DFT results

## CrRu2MgZn [Pmmn, no. 59], (100) biaxial strain, ε = +2.25%
HSEsol results
atomic volume: 14 Å3/atom

## ScTaN2O [Fmmm]
r²SCAN results
atomic volume: 12 Å3/atom

## GaBNSb [Cmm2, no. 35]
r2SCAN+D3(BJ) results
atomic volume: 18 Å3/atom

## HfTaSnTe6 [P3m1, no. 156]
rev-vdW-DF2 results
atomic volume: 30 Å3/atom

## H4PbNCl3 [R3, no. 146]
DFT-LDA results
atomic volume: 18 Å3/atom

## B5PAs4 [R3m, no. 160]
GGA-PBEsol results
atomic volume: 13 Å3/atom

## IrTl2SbO8 [Cmmm, no. 65]
GGA-PBEsol results
remark: doubtful
atomic volume: 13 Å3/atom

## In2Al5As4Bi3 [R3m, no. 160]
GGA-PBEsol results
atomic volume: 28 Å3/atom

## C2H6Hg2O6Se2 [C2/c, no. 15], at 6 GPa
r2SCAN+D3(BJ) results
atomic volume: 11 Å3/atom

## MgNi2Ga [P4_2/mmc, no. 131]
MACE-MPA-0 (machine-learned potential) results
atomic volume: 13 Å3/atom

## CoPd3 [P4/nmm]
GGA-PBEsol results
atomic volume: 14 Å3/atom

## Ga2AlF6 [C2/m, no. 12]
GGA-PBEsol results
atomic volume: 13 Å3/atom

## LaCoNiGa5 [C2/c, no. 15]
GGA-PBEsol results
atomic volume: 16 Å3/atom

## YMnPdGe2 [I-4m2, no. 119]
GGA-PBEsol results
atomic volume: 17 Å3/atom

## MgGaAlSe2TeS [P1, no. 1], P1 ordering, 100% unlike pairs
PET-MAD-S 1.6 (machine-learned potential) results
atomic volume: 26 Å3/atom

## InB3N4 [Amm2, no. 38], (010) biaxial strain, ε = +1.5%
TPSS results
atomic volume: 10 Å3/atom

## Fe3In2Si4 [Cmcm, no. 63]
GGA-PBEsol results
atomic volume: 14 Å3/atom

## KCuBi2O2Se2 [P-4m2]
GGA-PBEsol results
atomic volume: 20 Å3/atom

## Mg4AlGaO7 [P6_3/mmc, no. 194]
r²SCAN results
atomic volume: 11 Å3/atom

## Ca5Ga4Sn [P4/mmm, no. 123]
HISS+SOC results
atomic volume: 26 Å3/atom

## Ni2AuAl4 [R-3m, no. 166]
EAM (force field) results
atomic volume: 18 Å3/atom

## In3Ga4SbAs6 [R3m, no. 160], (0001) biaxial strain, ε = -1%
PET-OMAD-S (machine-learned potential) results
atomic volume: 26 Å3/atom

## SbGaO2Se [P4mm, no. 99], (001) biaxial strain, ε = -0.75%
MS2 results
atomic volume: 16 Å3/atom

## MnFe3PtNi [Pmm2, no. 25]
DFT-LDA results
remark: doubtful
atomic volume: 11 Å3/atom

## ZrNbCAs [P-3m1], -1.2% biaxial strain in the (10-10) plane
PET-OMAD-S (machine-learned potential) results
atomic volume: 15 Å3/atom

## ZrSn2SSe5 [P3m1]
rev-vdW-DF2 results
atomic volume: 26 Å3/atom

## YMoN2 [R-3m, no. 166]
GGA-PBEsol results
atomic volume: 12 Å3/atom

## B3 magnesium telluride
SevenNet-0 (machine-learned potential) results
atomic volume: 35 Å3/atom
observed: MgTe (P63mc): volume = 33.00 Å³/atom (diffraction)

## Ir7Zn [Fm-3m, no. 225]
GFN1-xTB (tight binding) results
atomic volume: 15 Å3/atom

## Ta5Pt [C2/m, no. 12]
HSE results
atomic volume: 17 Å3/atom

## C26H20N2O4Se4 [C2/c, no. 15]
SCAN+rVV10 results
atomic volume: 11 Å3/atom

## Rb3K2CuAsP [R-3m], R-3m order with 100% unlike pairs
r²SCAN results
atomic volume: 32 Å3/atom